Calculated properties

Experiment gives Ba2La2CoTe2O12 (R-3) a = 5.693 Å (295 K, powder X-ray diffraction). r²SCAN gives Ba2La2CoTe2O12 in R-3 a lattice constant a of 5.711 Å and a lattice parameter c of 27.73 Å.

HSE06 predicts that Hg$_{2}$MgSSe$_{2}$ in Cmc2$_{1}$, #36 has a lattice constant a of 12.76 Å, a cell parameter along the b axis of 7.342 Å, a lattice parameter c of 6.941 Å, a density of 6.288 g/cc, a mean nearest-neighbour (NN) spacing of 2.538 Å and a minimum interatomic distance of 2.451 Å.